Computed values

We ran PBEsol on CdBeSSe (P3m1) and found that its mean atomic volume is 20.7 Å^3/atom. We ran RPBE on tetragonal lanthanum carbide (uniaxially strained by +1% along [110]) and found that its density of electronic states g(E) within roughly 0.2 eV on either side of the Fermi level is 0.345 states/eV per atom and its mean Fermi speed is 6.991 10⁵ m/s. When Li (metallic lithium) (Im-3m, no. 229) ((001)-plane biaxial strain: -4.5%) is calculated with optB88-vdW, the density of electronic states g(E) within roughly 0.2 eV on either side of the Fermi level is 0.494 states/eV per atom, the mean Fermi speed is 8.088 10⁵ m/s, the Drude ħω_p (rms average over x, y and z) is 6.675 eV, the intraband plasma energy for polarisation parallel to the basal plane is 6.695 eV, the Drude plasma energy ħω_p along the c axis is 6.633 eV and the product of resistivity and electron mean free path, averaged over directions is 9.375 10⁻¹⁶ Ω m². Experiment gives unstrained Li (Im-3m) a plasma energy of 6.4 eV (by fitting optical data) and a plasma energy of 6.4 eV (Drude fit to optical data). When L12 Pt3Y (Pm-3m, no. 221) is calculated with PBE, the density of electronic states g(E) within roughly 0.2 eV on either side of the Fermi level is 0.729 states/eV per atom and the mean Fermi speed is 3.915 10⁵ m/s.